Calculated properties

With PBEsol+D3(BJ), we obtain for 1T-SnSe2 (P-3m1) (+1% biaxial strain in the (0001) plane) a lowest optical phonon frequency at Γ (imaginary shown as negative) of 136.1 cm^-1. With r2SCAN, we obtain for cubic PbZrO3 (Pm-3m) a volume of 14.3 A^3/atom. Experiment gives PbZrO3 (Pbam) a volume of 14.27 Å³/atom (100 K, diffraction). With SCAN, we obtain for monoclinic In3YAl2N6 (#8) a calculated bandgap of 1.15 eV. With PBE, we obtain for orthorhombic KBiHf2O6 (#25) (+3% uniaxial strain along [010], other dimensions held) an E_strain of 8.493 meV/atom and a uniaxial stress σ (positive in tension) of 6.292 GPa. Calculations on CaVS3 (P4mm) with SevenNet-0 (machine-learned potential) (remark: doubtful: it relaxed to a cell whose proportions differ from the given one's by over 8%; without LO-TO splitting) yield a highest optical phonon frequency at Γ of 467 cm^-1. With PBEsol, we obtain for orthorhombic W7Co (#65) a ΔEf of 0.12 eV atom⁻¹. Calculations on trigonal Ag2CdTiO4 (#164) with LDA yield a mean density of states in a window of roughly ±0.2 eV centred on EF of 0.870 states/eV per atom. Calculations on orthorhombic TiZr2Ta5Si4 (#35) (-2% uniaxial strain along [010]) with r2SCAN yield a mean density of states in a window of roughly ±0.4 eV centred on EF of 0.547 states/eV per atom, an E_strain of 6.264 meV/atom and a uniaxial stress σ (positive in tension) of -6.281 GPa. Calculations on CdMg2Sn (F-43m) with PBEsol yield a mean magnitude of the group velocity on the Fermi surface of 9.226 10⁵ m/s. With WC, we obtain for monoclinic MgCd2HgTe4 (#8) (+1.2% uniaxial strain along [001]) a calculated bandgap of 0.72 eV. Calculations on fcc Ni (started as Fmmm) with MACE-MPA-0 (machine-learned potential) yield a VRH shear modulus G of 94.92 GPa, an E_VRH of 248.4 GPa, a second-order elastic constant C11 of 290.1 GPa, a second-order elastic constant C12 of 179.1 GPa, a second-order elastic constant C44 of 136.0 GPa and a total energy with respect to the face-centered cubic phase of 0.00 meV/atom. Experimentally, Ni (Fm-3m) has a shear modulus of 77 GPa (approximate), a Young's modulus of 200 GPa (annealed), a C11 of 250 GPa (298 K), a C12 of 147.3 GPa (cubic, single crystal, 298 K) and a C44 of 124.2 GPa (single crystal, 300 K). With GW (G0W0@PBE), we obtain for orthorhombic HfZrO4 (#65) (+4.5% shear strain between [100] and [010]) a calculated smallest direct gap of 5.180 eV. Calculations on spinel MgGa2O4 (#227) with GFN1-xTB (tight binding) yield a volume of 11.0 A^3/atom. Calculations on L21 TiFe2Sn (-0.5% biaxial strain in the (001) plane) with CHGNet 0.3.0 (machine-learned potential) yield an E_strain of 0.262 meV/atom and a mean biaxial stress (tension positive) of -0.609 GPa. Calculations on a 2D sheet of MoSSe with PBEsol (remark: doubtful) yield an ionization energy of 5.32 eV. With LDA, we obtain for trigonal MoReS3Se (#156) (+0.5% biaxial strain in the (0001) plane) a mean density of states in a window of roughly ±0.2 eV centred on EF of 0.427 states/eV per atom. With PBEsol, we obtain for rhombohedral Hf3Zr2N5 (#166) a volume of 11.5 A^3/atom. With PBEsol, we obtain for CdZn3Te4 (Cm) (-1.5% biaxial strain in the (001) plane) a hole effective mass (harmonic mean over directions) of 0.182 mₑ, an E_strain of 3.239 meV/atom and a mean biaxial stress (tension positive) of -1.111 GPa. Calculations on monoclinic ZnCdV2O7 (#5) (C2 order with 33% unlike pairs) with PBEsol yield a ρ_calc of 4.512 g/cm3, a mean nearest-neighbour (NN) spacing of 1.781 Å, a lattice parameter along the a axis of 10.46 Å, a b of 8.860 Å, a unit-cell parameter c of 6.772 Å and a lattice parameter β (conventional cell) of 113.3 degrees. With SevenNet-l3i5 (machine-learned potential), we obtain for monoclinic Pt3PdGeSi3 (#6) a lowest optical phonon frequency at Γ (imaginary shown as negative) of -29.08 cm^-1. Calculations on CuFeI4 (Cm) with rev-vdW-DF2 yield a mean density of states in a window of roughly ±0.2 eV centred on EF of 1.083 states/eV per atom, a spin polarization near the Fermi level of -38.49 % and a max. atomic spin moment ms of 3.353 Bohr magnetons. Calculations on a 2D sheet of Bi3SbS6 with LDA yield a mean nearest-neighbour (NN) spacing of 2.692 Å, a thickness excluding van der Waals radii of 6.541 Å, a lattice parameter along the a axis of 3.920 Å, a b of 6.807 Å and an average first-shell bond length around the S site of 2.797 Å. Calculations on hexagonal TiCo (#187) with LDA (VWN) yield a mean density of states in a window of roughly ±0.2 eV centred on EF of 1.348 states/eV per atom and a mean magnitude of the group velocity on the Fermi surface of 2.236 10⁵ m/s. With PBEsol, we obtain for orthorhombic HfNbN2 (#74) a volume of 10.9 A^3/atom.